First-principles data

| compound | space group | case | method | remark | highest phonon wavenumber at q = 0 (without LO–TO splitting) [1/cm] | lab value |
|---|---|---|---|---|---|---|
| GaInO3 | R3c, no. 161 | uniaxial strain ∥ [0001]: +3% | r²SCAN | without LO-TO splitting | 643 | - |
| TaZr | Cmmm, no. 65 | - | EAM (force field) | without LO-TO splitting | 195 | - |
| Hf2ScKO6 | Amm2, no. 38 | - | MACE-MPA-0+D3(BJ) (machine-learned potential) | without LO-TO splitting | 802 | - |
| Nb3HfSi4 | Pm, no. 6 | - | PET-OMAD-S (machine-learned potential) | without LO-TO splitting | 428 | - |
| Mg2AsBr | R3m, no. 160 | - | MACE-MPA-0 (machine-learned potential) | without LO-TO splitting | 332 | - |
| LiNaC2 | Imm2, no. 44 | - | r2SCAN+D3(BJ) | without LO-TO splitting | 1921 | - |
| Al2GaAs3 | P3m1, no. 156 | -1.2% (0001) biaxial strain | GGA-PBEsol | without LO-TO splitting | 374 | - |
| Ga4InP5 | I-4, no. 82 | - | GGA-PBEsol | without LO-TO splitting | 375 | - |
| SnCd2ZnO4 | P3m1 | - | MACE-MPA-0 (machine-learned potential) | without LO-TO splitting | 448 | - |
| Cu2SSe | P3m1 | - | SevenNet-l3i5 (machine-learned potential) | without LO-TO splitting | 349 | - |
| GaCuS2 | P4/mmm, no. 123 | uniaxial strain ∥ [001]: +2% | GGA-PBEsol | without LO-TO splitting | 291 | unstrained GaCuS2 (chalcopyrite, I-42d): highest zone-centre phonon = 372 cm⁻¹ (Raman spectroscopy) |
| Mg2RbAsS | I-4m2, no. 119 | - | PBE+D3(BJ)+U | without LO-TO splitting | 416 | - |
| V2SiGe3 | Amm2 | - | PET-OMat-S (machine-learned potential) | without LO-TO splitting | 292 | - |
| double perovskite Cs2CuBiCl6 | Fm-3m | - | GGA-PBEsol | without LO-TO splitting | 268 | - |
| NbInMg4O8 | I-4, no. 82 | - | SevenNet-l3i5 (machine-learned potential) | without LO-TO splitting | 798 | - |
| HfSr2Si2O8 | P4bm, no. 100 | - | SevenNet-l3i5 (machine-learned potential) | without LO-TO splitting | 1018 | - |